Simulation summary

formula & symmetry & system & method & result & measured \\
\hline
orthorhombic W$_3$HfO$_8$ & C222 & - & r²SCAN & density ρ 10.42 g/cm3; average nearest-neighbor distance 1.986 Å; cell parameter a 5.651 Å; cell length b 8.549 Å; c lattice constant 5.662 Å; average distance from the W site to its 6 nearest neighbors 2.033 Å & - \\
monoclinic InAsS$_2$ & C2/m & - & r²SCAN & density ρ 4.129 g/cm3; average nearest-neighbor distance 2.407 Å; cell parameter a 16.28 Å; cell length b 3.773 Å; c lattice constant 6.698 Å; conventional unit cell angle β 97.13 deg & - \\
trigonal Sn$_3$Ti$_2$S$_4$Se$_6$ & P3m1 & - & r2SCAN+D3(BJ) & density ρ 4.994 g/cm3; average nearest-neighbor distance 2.587 Å; cell parameter a 3.667 Å; c lattice constant 30.10 Å; average distance from the Ti site to its 6 nearest neighbors 2.529 Å & - \\
orthorhombic In$_2$AuAgS$_4$ & P222$_1$ & - & GGA-PBEsol & density ρ 5.802 g/cm3; average nearest-neighbor distance 2.476 Å; cell parameter a 5.760 Å; cell length b 11.39 Å; c lattice constant 5.782 Å; average distance from the In site to its 4 nearest neighbors 2.486 Å & - \\
tetragonal AlZnCo$_2$Rh$_2$Ti$_2$ & P4mm & - & r²SCAN & density ρ 8.131 g/cm3; average nearest-neighbor distance 2.539 Å & - \\
tetragonal Zn$_4$AuAgRh$_6$ & I4/mmm & - & r²SCAN & density ρ 11.61 g/cm3; average nearest-neighbor distance 2.599 Å; cell parameter a 4.194 Å; c lattice constant 19.25 Å; mean first-shell distance ⟨R⟩ for the Rh site 2.772 Å & - \\
WVSi4C6 & P3m1 & - & r²SCAN & density ρ 5.289 g/cm3; average nearest-neighbor distance 1.902 Å; cell parameter a 3.092 Å; c lattice constant 15.89 Å; average distance from the V site to its 4 nearest neighbors 1.960 Å & - \\
tetragonal ZrSc$_2$Zn & P4/mmm & - & r²SCAN & density ρ 4.815 g/cm3; average nearest-neighbor distance 2.985 Å; cell parameter a 3.239 Å; c lattice constant 8.103 Å; average distance from the Zn site to its 12 nearest neighbors 3.018 Å & - \\
tetragonal BiTi$_2$LaO$_6$ & I4mm & - & r²SCAN & density ρ 5.691 g/cm3; average nearest-neighbor distance 1.970 Å; cell parameter a 3.843 Å; c lattice constant 21.32 Å; average distance from the La site to its 5 nearest neighbors 2.424 Å & - \\
orthorhombic Ag$_3$RuLa$_4$ & Pmm2 & - & GGA-PBEsol & density ρ 7.775 g/cm3; average nearest-neighbor distance 2.878 Å; cell parameter a 3.988 Å; cell length b 4.823 Å; c lattice constant 10.88 Å; average distance from the Ag site to its 9 nearest neighbors 3.148 Å & - \\
LuYAl6 & P4/mmm & - & r²SCAN & density ρ 4.762 g/cm3; average nearest-neighbor distance 2.953 Å; cell parameter a 4.206 Å; c lattice constant 8.391 Å; average distance from the Al site to its 12 nearest neighbors 2.972 Å & - \\
orthorhombic Y$_2$S$_2$Se & Immm & - & GGA-PBEsol & density ρ 3.993 g/cm3; average nearest-neighbor distance 2.726 Å; cell parameter a 3.985 Å; cell length b 5.333 Å; c lattice constant 12.56 Å; average distance from the Y site to its 6 nearest neighbors 2.745 Å & - \\
trigonal TiLiCs$_2$Cl$_6$ & P$\bar{3}$m1 & - & HSE & density ρ 3.062 g/cm3; average nearest-neighbor distance 2.696 Å; cell parameter a 7.390 Å; c lattice constant 6.115 Å; average distance from the Cs site to its 9 nearest neighbors 3.712 Å & - \\
tetragonal TaNb$_2$N$_3$ & I4/mmm & - & GGA-PBEsol & density ρ 10.77 g/cm3; average nearest-neighbor distance 2.162 Å; cell parameter a 3.098 Å; c lattice constant 13.14 Å; average distance from the Ta site to its 6 nearest neighbors 2.175 Å & - \\
orthorhombic Te$_3$MoO$_{12}$ & Pmmm & - & r²SCAN & density ρ 5.235 g/cm3; average nearest-neighbor distance 1.879 Å; cell parameter a 3.762 Å; cell length b 5.319 Å; c lattice constant 10.63 Å; average distance from the Te site to its 6 nearest neighbors 1.879 Å & - \\
Hf2Fe3Ni4 & C2/m & - & GGA-PBEsol & density ρ 11.34 g/cm3; average nearest-neighbor distance 2.422 Å; cell parameter a 4.586 Å; cell length b 8.046 Å; c lattice constant 6.260 Å; conventional unit cell angle β 105.8 deg & - \\
USbSe & P4/nmm & - & GGA-PBEsol & density ρ 10.28 g/cm3; average nearest-neighbor distance 2.882 Å; cell parameter a 4.098 Å; c lattice constant 8.440 Å; average distance from the Se site to its 5 nearest neighbors 2.934 Å & a = 4.173, c = 8.681 Å (diffraction) \\
PtSn4 & Ccce & - & r²SCAN & density ρ 9.305 g/cm3; average nearest-neighbor distance 2.801 Å; shortest bond length from Pt to its first coordination sphere 2.801 Å; largest Pt–ligand distance in the first coordination shell 2.814 Å & - \\
Fe2Pd8Ru & C2/m & - & r²SCAN & density ρ 11.00 g/cm3; average nearest-neighbor distance 2.638 Å; cell parameter a 13.81 Å; cell length b 3.937 Å; c lattice constant 6.194 Å; conventional unit cell angle β 107.3 deg & - \\
cubic BiLu & Pm$\bar{3}$m & - & r²SCAN & density ρ 11.46 g/cm3; average nearest-neighbor distance 3.306 Å; cell parameter a 3.817 Å; average distance from the Lu site to its 8 nearest neighbors 3.306 Å & - \\
BaGe3O4 & P-62c & - & r²SCAN & density ρ 5.124 g/cm3; average nearest-neighbor distance 2.016 Å; cell parameter a 7.417 Å; c lattice constant 5.704 Å; average distance from the Ge site to its 3 nearest neighbors 1.937 Å & - \\
Y2ZrC3 & P-3m1 & - & r²SCAN & density ρ 5.559 g/cm3; average nearest-neighbor distance 2.440 Å; cell parameter a 3.486 Å; c lattice constant 8.659 Å; average distance from the C site to its 6 nearest neighbors 2.479 Å & - \\
monoclinic ordered Sc$_2$S$_{1.5}$Te$_{1.5}$ & Cm & - & rev-vdW-DF2 & density ρ 4.352 g/cm3; average nearest-neighbor distance 2.686 Å; cell parameter a 19.18 Å; cell length b 3.891 Å; c lattice constant 6.786 Å; conventional unit cell angle β 96.82 deg & - \\
tetragonal Mg$_2$Ba$_2$As$_2$O & I4/mmm & - & r²SCAN & density ρ 4.909 g/cm3; average nearest-neighbor distance 2.563 Å; cell parameter a 4.425 Å; c lattice constant 16.90 Å; average distance from the Mg site to its 2 nearest neighbors 2.213 Å & - \\
tetragonal Au$_9$MnHf$_2$ & P4/mmm & - & GGA-PBEsol & density ρ 17.25 g/cm3; cell parameter a 4.178 Å; average distance from the Hf site to its 12 nearest neighbors 2.928 Å & - \\
orthorhombic NiScO$_3$ & Pnma & ferromagnetic (110) sheets with alternating magnetization & r²SCAN & density ρ 5.267 g/cm3; average nearest-neighbor distance 1.921 Å & - \\
tetragonal C$_5$H$_{12}$S$_4$ & I$\bar{4}$ & - & r2SCAN+rVV10 & density ρ 1.404 g/cm3; average nearest-neighbor distance 1.210 Å; cell parameter a 7.560 Å; c lattice constant 8.294 Å; mean first-shell distance ⟨R⟩ for the S site 1.348 Å & - \\
rhombohedral ScNaO$_2$ & R$\bar{3}$m & - & HSE & density ρ 2.948 g/cm3; average nearest-neighbor distance 2.105 Å; cell parameter a 3.214 Å; c lattice constant 18.88 Å; average distance from the Na site to its 2 nearest neighbors 2.095 Å & a = 3.166, c = 16.27 Å (diffraction) \\
tetragonal In$_4$RhIr & P4/mmm & - & r²SCAN & density ρ 9.811 g/cm3; average nearest-neighbor distance 2.745 Å; cell parameter a 4.488 Å; c lattice constant 6.338 Å; average distance from the In site to its 4 nearest neighbors 2.747 Å & - \\
rhombohedral SnRaCl$_6$ & R$\bar{3}$ & - & HSE & density ρ 4.096 g/cm3; average nearest-neighbor distance 2.558 Å; cell parameter a 9.615 Å; c lattice constant 8.469 Å; mean first-shell distance ⟨R⟩ for the Cl site 2.441 Å & - \\
Sr3CdO4 & Pm-3m & - & GGA-PBEsol & density ρ 5.718 g/cm3; average nearest-neighbor distance 2.517 Å; cell parameter a 5.034 Å; average distance from the Cd site to its 6 nearest neighbors 2.517 Å & - \\
orthorhombic InGa$_2$B$_2$As$_5$ & Imm2 & - & r²SCAN & density ρ 5.488 g/cm3; average nearest-neighbor distance 2.235 Å; cell parameter a 3.784 Å; cell length b 19.52 Å; c lattice constant 5.329 Å; average distance from the In site to its 4 nearest neighbors 2.587 Å & - \\